First-principles data

Calculations on monoclinic Na9Ag3Sb4O16 (#3) with HSE06 hybrid DFT yield a cell volume per atom of 12.9 A^3/atom.
With MACE-MPA-0 (machine-learned potential), we obtain for tetragonal CeIr2B2C (#139) a cell volume per atom of 12.8 A^3/atom. As measured, CeIr2B2C (I4/mmm) has a volume of 12.79 Å³/atom (diffraction).
With EAM (force field), we obtain for triclinic Co4Pd3Pt3Ni2 (#1) a cell volume per atom of 13.0 A^3/atom.
Calculations on monoclinic In6Ga3BP4As6 (#5) with MACE-MPA-0 (machine-learned potential) yield a cell volume per atom of 24.9 A^3/atom.
Calculations on monoclinic ordered Cd0.6Zn0.2Hg0.2Se0.2Te0.8 (#6) with DFT (PBEsol) yield a cell volume per atom of 31.6 A^3/atom.
Calculations on monoclinic Fe3CuSb4Te4 (#6) with PET-OMat-S (machine-learned potential) (remark: not the ground state) yield a cell volume per atom of 29.5 A^3/atom.
Calculations on monoclinic Co2Pd3Mn4 (#12) with DFT (PBEsol) yield a cell volume per atom of 13.0 A^3/atom.
Calculations on triclinic CaSbO4 (#2) with r2SCAN meta-GGA yield a cell volume per atom of 14.2 A^3/atom.
Calculations on monoclinic SrMg3SnN4 (#8) with PET-OMAD-S (machine-learned potential) yield a cell volume per atom of 14.1 A^3/atom.
Calculations on orthorhombic ordered HfTaTe0.5Se0.5 (#74) with rVV10 yield a cell volume per atom of 22.7 A^3/atom.
With HISS, we obtain for NbVAu10 (C2/m) (remark: not the ground state; doubtful) a cell volume per atom of 17.6 A^3/atom.
With PET-OMat-S (machine-learned potential), we obtain for Ba4V2Se5S3 (P1) a cell volume per atom of 30.5 A^3/atom.
With r²SCAN+D3(BJ)-ATM, we obtain for orthorhombic Zr2ScPt3Zn3 (#38) a cell volume per atom of 17.2 A^3/atom.
With r2SCAN meta-GGA, we obtain for cubic Ca3MgF8 (#221) a cell volume per atom of 12.6 A^3/atom.
With rVV10, we obtain for SiTe (P-3m1) a cell volume per atom of 26.8 A^3/atom.
With DFT (PBEsol), we obtain for monoclinic ordered Ni3Si3.5Ge0.5 (#6) a cell volume per atom of 12.9 A^3/atom.
Calculations on BaCdO2 (Pnma) with DFT (PBEsol) yield a cell volume per atom of 16.6 A^3/atom. As measured, it has a volume of 16.86 Å³/atom (diffraction).
Calculations on orthorhombic BaIr (#62) with BEEF-vdW yield a cell volume per atom of 31.5 A^3/atom.
Calculations on monoclinic ordered Cd0.2Zn0.8S0.8Te0.2 (#5) with DFT (PBEsol) yield a cell volume per atom of 21.8 A^3/atom.
With PET-OMat-S (machine-learned potential), we obtain for tolovkite (IrSbS) a cell volume per atom of 18.9 A^3/atom. In experiments on IrSbS (Pca21), the volume is 18.23 Å³/atom (diffraction).
Calculations on tetragonal Zr4CoNi3Ge4 (#121) with DFT (PBEsol) yield a cell volume per atom of 15.4 A^3/atom.
Calculations on monoclinic SrWGaO5 (#15) with r2SCAN meta-GGA yield a cell volume per atom of 13.4 A^3/atom.
Calculations on orthorhombic Ca2MnO3 (#71) with r2SCAN meta-GGA yield a cell volume per atom of 12.7 A^3/atom.
With DFT (PBEsol), we obtain for monoclinic Eu4NiPtCu2Al8 (#8) a cell volume per atom of 19.3 A^3/atom.